DFT results

Task: estimate the Vashishta (force field) result for 24R-SiC in R3m.
Answer: volume per atom 10.3 Å³ per atom
Measurements on it find a volume of 10.37 Å³/atom (24-layer polytype, diffraction).

Q: What does PBEsol give for Ge2 Pb1 Si1 in P-4m2 (uniaxial [110] strain of -0.5%)?
A: The volume per atom is 25.8 Å³ per atom.

Q: What does RPBE give for Ta7Co6 in R-3m?
A: The formation enthalpy is -0.23 eV per atom.

Q: What does PBEsol give for Al1 Ni1 in Pm-3m (in the PdAl lattice)?
A: The magnetization M is 0.00 μB/atom.